Crystal & Space group & Case & expt. & Method & Remark & Result \\
\hline
NbPt2 & Immm & - & volume = 15.60 Å³/atom (diffraction) & HISS & - & mean atomic volume 15.5 Å³/atom \\
BaYCuSe3 & Cmcm & - & - & PBEsol & without LO-TO splitting & highest-frequency Γ mode without LO–TO splitting 207 cm^-1 \\
TaW₃ & P2/m & - & - & HSE06 & - & DOS near EF (about ±0.2 eV) 0.284 states/eV per atom; average band velocity magnitude at EF 7.880 10⁵ m/s \\
Ru₂CuAl₃ & Cmmm & at 7.5 GPa & - & r2SCAN & - & d_max from Al to its first coordination shell 3.018 Å; relative volume change -3.576 % \\
RbAlTe2 & I4/mcm & - & - & r2SCAN & - & computed band gap 2.28 eV \\
NaBO₂ & I4̄2d & - & - & AFQMC & - & cohesion energy 5.564 eV/atom \\
Sr₃AsClBr₂ & P4/mmm & - & - & HSE06 & - & mean atomic volume 34.2 Å³/atom \\
Pb₂CdS₃ & Cmcm & - & - & PBEsol & - & minimum optical phonon frequency ω_min at the Γ point (imaginary modes negative) -50.14 cm^-1 \\
ordered Mg₀.₄Zn₀.₆Se₀.₈Te₀.₂ & Imm2 & at 4 GPa & - & TPSSh & - & computed smallest direct gap 2.374 eV \\
NbPdPt & I4mm & - & - & r2SCAN & - & DOS near EF (about ±0.2 eV) 0.474 states/eV per atom; average band velocity magnitude at EF 4.542 10⁵ m/s \\
Nb₄Co & I4/m & fixed Nb₄Rh cell & - & PBEsol & without LO-TO splitting & highest-frequency Γ mode without LO–TO splitting 242 cm^-1 \\
MnIrGa & I4mm & fixed MnCoGa cell & - & PBEsol & - & mean nearest-neighbor separation 2.483 Å; ⟨dNN⟩ (Ir site, 14-fold coordination) 2.684 Å \\
HfTi₂AlB & P4/mmm & - & - & PBEsol & - & bulk modulus B 136 GPa \\
Ir3Ge & I4/mcm & - & - & r2SCAN+SOC & - & DOS near EF (about ±0.4 eV) 0.583 states/eV per atom \\
PtNi & R3̄m & - & PtNi (disordered, Fm-3m): saturation moment per atom = 0.25 μB (disordered, vibrating sample magnetometer) & PBEsol & - & net magnetization 0.49 Bohr magnetons per atom \\
Ag₂BiAsO₆ & C2 & ε_[100] = -1.2%, uniaxial & - & r2SCAN+SOC & - & mean atomic volume 13.7 Å³/atom \\
KMg₄PAs₂ & P4/mmm & - & - & PBEsol & doubtful & εs 17.0 \\
CGe₅Si₂ & Pmm2 & - & - & r2SCAN & - & mean atomic volume 18.8 Å³/atom \\
CuCd₂GaTe₄ & I4̄ & - & - & HSE12s & - & electron band mass 0.10 mₑ \\
Mg2YNi2 & I4/mmm & - & - & PBEsol & - & bulk modulus B 78 GPa \\
SrCdAsI & R-3m & +2% biaxial strain in the (0001) plane & - & r2SCAN+D3(BJ) & - & minimum optical phonon frequency ω_min at the Γ point (imaginary modes negative) 28.72 cm^-1 \\
Ta₃W₅ & Im3̄m & - & - & PBEsol & - & polycrystalline Poisson's ratio ν (Hill average) 0.327; aggregate compressional wave velocity VP 4.790 km s⁻¹; polycrystalline transverse sound velocity 2.429 km s⁻¹; Debye characteristic temperature from elastic data 319.7 K \\
Cd6S3Se2Te & P31m & - & - & PBEsol & - & Debye characteristic temperature from elastic data 189.9 K \\
SrCo₃Ga₂ & P6/mmm & - & - & PET-OMat-S (machine-learned potential) & - & ΔHf -0.14 eV/atom \\
Ni₂AuCd & P4/mmm & - & - & PET-MAD-S 1.6 (machine-learned potential) & - & mean atomic volume 14.2 Å³/atom \\
ordered Cd₀.₆Zn₀.₄Se₀.₄Te₀.₆ & Imm2 & biaxially strained by +2% in the (010) plane, cell otherwise fixed & - & HSE06 & without LO-TO splitting & highest-frequency Γ mode without LO–TO splitting 190 cm^-1 \\
NaMgAuF₆ & P312 & - & - & r2SCAN & doubtful: two programs disagree under PBEsol & minimum optical phonon frequency ω_min at the Γ point (imaginary modes negative) -272.2 cm^-1 \\
In3Ga3S3TeSe2 & P31m & - & - & SCAN & doubtful: it includes the strain energy of another functional's geometry & ΔHf -0.57 eV/atom \\
Mg₃Sc₂ & R3̄m & - & - & SevenNet-l3i5 (machine-learned potential) & - & minimum optical phonon frequency ω_min at the Γ point (imaginary modes negative) 69.06 cm^-1 \\
ordered In₀.₅Ga₀.₅P₀.₂₅Sb₀.₂₅As₀.₅ & Pm & fixed In₂Al₂PSbAs₂ cell & - & PBEsol & - & computed band gap 0.00 eV \\
Ru₅RhAl₆ & P4/mmm & - & - & PET-OMat-S (machine-learned potential) & - & bulk modulus B 194 GPa \\
Zn3S2Te & P3m1 & -1.5% biaxial strain in the (0001) plane & - & r2SCAN & - & a-axis lattice constant 3.925 Å; c-axis lattice parameter 9.857 Å; mass per unit volume 4.896 g/cm3; mean nearest-neighbor separation 2.369 Å; shortest bond length from Zn to its first coordination sphere 2.308 Å; d_max from Zn to its first coordination shell 2.628 Å \\